According to HSE06+D3(BJ), HfZrVTe6 in Cm (spins alternating (110) planes) has a magnetic moment per atom of 0.00 μB per atom.
At the DFT-HSE06 level, ordered Al₂In₀.₅Ga₀.₅N in P-6m2, hexagonal shows a calculated band gap E_g of 0.00 eV.
At the MS-B86bl level, VPd7Ge2 in I4/mmm shows an average DOS within approximately ±0.2 eV of the Fermi level of 0.393 states/eV per atom, a spin polarization near the Fermi level of 22.47 % and a largest local spin magnetic moment μ_spin of 1.527 Bohr magnetons.
According to r²SCAN+D3(BJ), fluorite-type strontium chloride has an energy difference ΔE with respect to the P63/mmc phase of -149.0 meV atom⁻¹.
According to DFT-HSE06, ordered InP₀.₅As₀.₅ in P-4m2, tetragonal has a calculated band gap E_g of 0.63 eV.
At the PET-OMat-S (machine-learned potential) level, ScAgZn6 in Amm2 shows a cell volume per atom of 16.3 Å³ per atom.
According to SevenNet-0 (machine-learned potential), La₄GeAsSe₂ in Imma, orthorhombic (Imma site ordering, fraction of unlike pairs = 62%) has a B_0 of 64 GPa.
At the r²SCANh level, TiSeSN₃Cl₂ in P-1, triclinic (remark: doubtful) shows a calculated band gap E_g of 0.19 eV.
At the DFT-HSE06 level, Hf₂CN₄ in P-3m1, trigonal (+2% biaxial strain parallel to (0001)) shows a calculated E_g^dir of 3.627 eV, a m_h* (harmonic average over directions) of 1.052 m0 and an average in-plane stress (σ_xx + σ_yy)/2 (tensile > 0) of 6.001 GPa.
At the rev-vdW-DF2 level, Hf₃S₅Te in P3m1, trigonal (+2.4% biaxial strain parallel to (0001)) shows a cell volume per atom of 24.0 Å³ per atom.
According to DFT-PBEsol, Ba₅Mg in P4/mmm, tetragonal has an average DOS within approximately ±0.2 eV of the Fermi level of 1.682 states/eV per atom, a G_Hill of 6.25 GPa, an E_VRH of 15.37 GPa, an energy difference ΔE with respect to the C2/m phase of -3.67 meV atom⁻¹, a Hill-averaged Poisson ratio of 0.230 and a polycrystalline longitudinal sound velocity of 2.174 km/s.
According to DFT-PBEsol, La₂PdPtGa₄Al₈ in I4/mmm, tetragonal has an average DOS within approximately ±0.4 eV of the Fermi level of 0.224 states/eV per atom, a G_Hill of 53.06 GPa, an E_VRH of 134.9 GPa, a second-order elastic constant C11 of 150.4 GPa, a second-order elastic constant C12 of 71.35 GPa and a second-order elastic constant C13 of 69.11 GPa.
According to RPA@r²SCAN, AlB₄As₅ in Imm2, orthorhombic has a formation energy from the elements of -0.13 eV atom⁻¹.
According to v2-sregTM, AgAlSe₂ (silver aluminum selenide) in Ibam, orthorhombic has an electron effective mass of 0.23 m0.
At the DFT-HSE06 level, TlSr₂BiO₅ in Immm, orthorhombic shows a calculated E_g^dir of 3.119 eV and a m_h* (harmonic average over directions) of 1.030 m0.
According to SCAN+rVV10, tetradymite-type Sb₂SeTe₂ in R-3m, rhombohedral (-3% biaxial strain parallel to (11-20)) has a calculated band gap E_g of 0.00 eV. As measured, unstrained Sb2SeTe2 (R-3m) has a band gap of 0.34 eV (296 K, optical transmission).